First-principles data

GGA-PBE predicts that a neutral N interstitial in ZrN [I4/mmm] (under -0.75% of biaxial strain in the (001) plane, 32-atom cell) has a max. displacement of host atoms of 0.313 Å.
GGA-PBEsol predicts that a Be2CaCS(11-20) slab [No. 156] (5.1 Å film) has a computed E_gap of 1.23 eV.
As measured, MgO (Fm-3m) has an ionisation energy of 9.1 eV (UPS). GGA-PBE predicts that a wurtzite MgO(10-10) slab [No. 186] (5.7 Å film) has an ionization potential (IP) of 5.37 eV.
GGA-PBEsol gives neutral In on the As site (In_As) (site 2 of 2) in AlIn4P3As2 [No. 8] (30-atom cell) (remark: doubtful: the moment doesn't fit the electron count, so bands are partly filled on this k-mesh) a net spin magnetisation per cell of 0.667 μB and a largest atomic spin magnetic moment of 0.057 μB.
When YNaS2 (R-3m) is measured, the volume is 22.49 Å³/atom (302 K, diffraction). r²SCAN gives YNaS2 [No. 166] a mean atomic volume of 22.6 A^3/atom.
GGA-PBE gives Ni3PdPt2Si3 [Amm2] an E_f of -0.55 eV atom⁻¹.
PBE+D3(BJ) gives Mo3S4Se2 [No. 8] (remark: doubtful) an electron effective mass of 0.62 m_e.
PBE+D4 predicts that ZnHg2CdS4 [No. 8] (remark: doubtful: it includes the strain energy of another functional's geometry) has an E_f of -0.52 eV atom⁻¹.
GGA-PBE predicts that a neutral Pb vacancy (site 2 of 2) in Pb2ZrTiO6 [P4mm] (30-atom cell) has a computed largest E_g near the Fermi energy of 1.728 eV and a computed HOMO-LUMO gap of 0.000 eV.
GGA-PBEsol gives NiHfSi2 [No. 31] a mean atomic volume of 13.8 A^3/atom.
GGA-PBE predicts that a GeSiO4(100) slab [No. 4] (8.8 Å film) has an electron affinity of 4.32 eV.
PW91 gives β-NiH (remark: doubtful) an electronic density of states near the Fermi level (within about 0.2 eV) of 0.417 states/eV per atom.
GGA-PBEsol predicts that AuIn2Sb3 [No. 8] has an a-axis lattice constant of 7.618 Å, a lattice constant b of 13.95 Å and a cell parameter along the c axis of 4.600 Å.
Measurements on TlSe (I4/mcm) find a volume of 28.02 Å³/atom (diffraction). MACE-MPA-0 (machine-learned potential) predicts that tetragonal TlSe [I4/mcm] has a mean atomic volume of 31.1 A^3/atom.
DFT-LDA predicts that a NiSiAs(110) slab [No. 216] (5.9 Å film) has a surface energy of 0.83 J/m^2.
GGA-PBEsol gives AlSc2Ga3N6 [No. 157] a mean atomic volume of 12.1 A^3/atom.
Experimentally, Al2O3 (R-3c) has a mean surface energy of 1 J/m² (from equilibrium with liquid nickel, sessile drop). PBEsol+D3(BJ) predicts that an alpha-Al2O3(0001) slab (4.4 Å film) (remark: doubtful: it includes the strain energy of another functional's geometry) has a surface energy of 2.22 J/m^2.
GGA-PBE gives InCuSSe [No. 160] a mean atomic volume of 23.5 A^3/atom.
GGA-PBE predicts that TiSiC2 [No. 156] has a computed largest E_g near the Fermi energy of 1.108 eV and a computed HOMO-LUMO gap of 1.108 eV.
SCAN gives Mg4AsCl5 [No. 189] a mean atomic volume of 24.7 A^3/atom.
GGA-PBEsol predicts that Mg3Cs3Br7Cl2 [No. 12] has an electron effective mass of 0.36 m_e.
In the lab, SnS2 (P-3m1) shows an electron affinity of 4.16 eV (single crystal, 300 K, slight surface contamination, possible band bending, XPS and IPES). optB86b-vdW predicts that a 2D slab of 2H-SnS2 (1 layer) has an electron affinity of 5.36 eV.
GGA-PBEsol gives the (001) surface of ThPd [Pnma] (5.8 Å film) an E_vac − E_F of 3.15 eV.
PET-MAD-S 1.6 (machine-learned potential) gives a 2D slab of Mo4SeS3Te4 (remark: doubtful: the cell and its end members may not have kept one structure) a mixing energy relative to isostructural MoSTe and MoSeTe sheets of -3.363 meV per atom.